DFT results

Formula	Space group	Case	experiment	Theory	Remark	Result
Ag3Ni2F7	P-1	-	-	r2SCAN+U	-	E_form -1.68 eV atom⁻¹
PbSb2O6	P-31m	-	band gap 3.54 eV (powder, UV-vis diffuse reflectance)	HSE	-	calculated bandgap energy 3.47 eV
cubic TlBa2TaO6	Fm-3m, No. 225	-	-	DD-r2SCANH with spin-orbit coupling	-	energy by which the lowest direct gap exceeds the band gap with the DD-r2SCANH functional 0.35 eV
rhombohedral LiTl9Mn3F24	R3m, No. 160	-	-	r2SCAN+U	-	site magnetic moment (max.) 4.17 Bohr magnetons; magnetic polarization J 0.00 T; lowest energy among non-FM spin configurations, referenced to FM -27 meV per magnetic atom
tetragonal Na2Cd2O3	I41md, No. 109	-	-	GGA-PBE	-	ρ 4.74 g/cm^3; E_compound − E_competing phases -33 meV per atom; cohesive energy of the solid 3.03 eV atom⁻¹
orthorhombic Lu2Mg3Co2	Cmmm, No. 65	-	-	r²SCAN	-	E_form -0.11 eV atom⁻¹
K2TlVS4	I-42m	-	-	HSE	-	calculated direct band gap 2.66 eV
tetragonal NiPd3Zn	P4/nmm, No. 129	double counting: following, kelvin: 600	-	PBEsol+DMFT at 600 K, paramagnetic	-	energy gap from paramagnetic DMFT 0.0 eV
orthorhombic LiFeTiO4	Imma, No. 74	-	LiFeTiO4 (spinel, Fd-3m): saturation moment per atom 0.02 μB (quenched from 1000 °C)	r2SCAN+U	-	magnetic moment 0.00 μB/atom
CoVO4	Fmm2	-	-	r²SCAN	the magnetic order is undecided	magnetic moment 0.03 μB/atom
rhombohedral ZnCrF6	R-3, No. 148	-	-	r²SCAN	-	ρ 4.02 g/cm^3; E_compound − E_competing phases -38 meV per atom; cohesive energy of the solid 3.97 eV atom⁻¹
tetragonal Sr2NiTaO6	I4/m, No. 87	-	-	r²SCAN	-	ρ 7.07 g/cm^3; cohesive energy of the solid 6.07 eV atom⁻¹